Simulation summary

[SevenNet-l3i5 (machine-learned potential)] Y2IrRh in Fm-3m, Pt substituting for Ir, 1 in 8: substitution energy E_sub = -0.67 eV
[r2SCAN meta-GGA] DyPtSb in F4̄3m, No. 216: electronic density of states near the Fermi level (within about 0.4 eV) = 1.444 states/eV per atom, spin polarisation near the Fermi level = -92.05 %, largest local magnetic moment (spin contribution) = 4.765 μ_B
[HSE06 hybrid DFT] Ti4RuAlN2 in P-6m2, (11-20) surface, 5.9 Å film: computed energy band gap = 0.00 eV
[HSE06 hybrid DFT] Hf3CP in Cmcm: electronic density of states near the Fermi level (within about 0.4 eV) = 0.289 states/eV per atom
[r2SCAN meta-GGA] BrCl₂HRb₄ in P2/m, No. 10, neutral V(Rb) center (next to 2 Br, 3 Cl and 1 H), 32-site supercell: mean radial displacement of the defect's first coordination shell (positive outward) = 0.171 Å, greatest distance moved by any host atom = 0.346 Å
[HSE06 hybrid DFT] Hg₂MgTe₅Zn₂ (100) in Imm2, No. 44, 6.7 Å slab: electron affinity (EA) = 3.66 eV
[DFT-LDA] Al₃Co₂PdZr₃ in P31m, No. 157, neutral V(Al) center, 27-site supercell: electronic density of states near the Fermi level (within about 0.4 eV) = 0.667 states/eV per atom
[rigid-ion Morse (force field)] Al₂BaO₄ in C2, No. 5 (remark: doubtful: the cell is unstable against strain in DFT): G_Hill = 24.76 GPa, Young's modulus (Voigt–Reuss–Hill average) = 67.78 GPa, Poisson's ratio νH in the Hill approximation = 0.369, longitudinal wave velocity of the polycrystalline aggregate = 5.389 km/s, shear sound speed (polycrystalline) = 2.457 km/s, Debye temperature ΘD from the average sound velocity = 336.1 K; vs experiment: Al2BaO4 (P63): Debye temperature 428 K (polycrystal, calorimetric, relaxation calorimetry)
[HSE06 hybrid DFT] beta-N₃U₂: net spin moment = 0.60 μB per atom
[MACE-MPA-0+D3(BJ) (machine-learned potential)] AgBGeO4 in I-4, (100) surface, 9.7 Å film: γ_surf = 1.22 J m-2
[HSE06 hybrid DFT] BiPSc₂ (112̄0) in P6₃/mmc, No. 194, 5.7 Å slab: computed Eg^dir = 0.374 eV
[DFT-LDA] CsF₆HgNa (112̄0) in P312, No. 149, 8.9 Å slab (remark: doubtful: it includes the strain energy of another functional's geometry): γ_surf = 0.34 J m-2
[DFT (PBEsol)] B₂Co₃Mn in Fmm2, No. 42, neutral Co(B) center, 36-site supercell, all Δμ = 0 relative to the elemental phases: defect formation energy = 2.55 eV
[r2SCAN meta-GGA] CeIn₅Rh in P4/mmm, No. 123, Au(Rh) center, 1 in every 4 substituted: electronic density of states near the Fermi level (within about 0.4 eV) = 0.570 states/eV per atom, spin polarisation near the Fermi level = 29.66 %, total spin magnetic moment of the cell = 3.951 μ_B, largest local magnetic moment (spin contribution) = 0.897 μ_B
[r2SCAN meta-GGA] Hf₂Pd₄Si₄Zr in C2/m, No. 12, neutral Siᵢ center, 33-site supercell: greatest distance moved by any host atom = 0.463 Å
[MS-PBEl] β1-AlCu₃, Mo(Al) center, 1 in every 8 substituted (remark: doubtful: it includes the strain energy of another functional's geometry): substitution energy E_sub = 2.91 eV
[r2SCAN meta-GGA] Al₂CoCuRh₂Ti₂ in P4̄m2, No. 115, Ge(Al) center, 1 in every 8 substituted: substitution energy E_sub = 0.76 eV
[r2SCAN meta-GGA] Co3Cu4 in R3m, (11-20) surface, 3.7 Å film: electronic density of states near the Fermi level (within about 0.2 eV) = 0.462 states/eV per atom, largest local magnetic moment (spin contribution) = 2.088 μ_B
[r2SCAN meta-GGA] MgYPdAg in F-43m, (110) surface, 21.6 Å film: electronic density of states near the Fermi level (within about 0.2 eV) = 0.640 states/eV per atom
[DFT (PBEsol)] Co₈HfMg₃ in P3m1, No. 156, Ir(Co) center (site 2 of 4), 1 in every 24 substituted: unit cell dimension a = 4.756 Å, c-axis length = 7.864 Å, ⟨d⟩ from the doped site to its 6 NNs = 2.468 Å, lattice volume change on a per-atom basis = 1.109 %
[EAM (force field)] Ti4Fe5Al in P4/mmm (remark: without LO-TO splitting): maximum zone-center phonon frequency (no LO-TO splitting) = 270 cm^-1
[HSE12] HfPt₂S₃Se₃ in P3m1, No. 156, neutral V(S) center (site 1 of 3), 36-site supercell: computed widest band gap in the vicinity of the Fermi level = 0.409 eV, computed E_LUMO − E_HOMO = 0.409 eV
[HSEsol] O₈V₂Zn₃ in Cmce, No. 64: computed widest band gap in the vicinity of the Fermi level = 4.469 eV, computed E_LUMO − E_HOMO = 4.469 eV; vs experiment: band gap 2.96 eV (powder, UV-vis absorption edge with integrating sphere)
[vdW-DF-cx] MoTa₃ (100) in Pmma, No. 51, 9.2 Å slab: E_vac − EF = 4.37 eV
[r2SCAN meta-GGA] Ca3Cu7Ga2 in C2/m, Si substituting for Ga, 1 in 6: unit cell dimension a = 9.121 Å, cell length b = 5.274 Å, c-axis length = 8.733 Å, ⟨d⟩ from the doped site to its 6 NNs = 2.455 Å, lattice volume change on a per-atom basis = -0.348 %
[r2SCAN meta-GGA] CoIrSc₂ (110) in Fm3̄m, No. 225, 4.4 Å slab: γ_surf = 1.87 J m-2
[HSEsol] NbTi₉Zn₂ in P4/mmm, No. 123: electronic density of states near the Fermi level (within about 0.4 eV) = 0.863 states/eV per atom
[r2SCAN meta-GGA] IrMg₄PtSi₂ in P6̄m2, No. 187: electronic density of states near the Fermi level (within about 0.4 eV) = 0.167 states/eV per atom
[DFT (PBEsol)] GaGdO₃ in C2/m, No. 12: crystallographic density Dx = 7.216 g/cm^3, mean nearest-neighbor separation = 2.025 Å, unit cell dimension a = 11.40 Å, cell length b = 3.277 Å, c-axis length = 6.935 Å, conventional unit cell angle β = 102.4 deg
[DFT (PBEsol)] C₃HfTaV in P3m1, No. 156, neutral v(Hf) center, 24-site supercell: electronic density of states near the Fermi level (within about 0.4 eV) = 0.349 states/eV per atom
[mBEEF] Ge₃Sn in I4̄2d, No. 122: electronic density of states near the Fermi level (within about 0.2 eV) = 0.006 states/eV per atom
[PET-MAD-S 1.6 (machine-learned potential)] B4PAs2Sb in Pmm2, N substituting for P, 1 in 8: substitution energy E_sub = 2.61 eV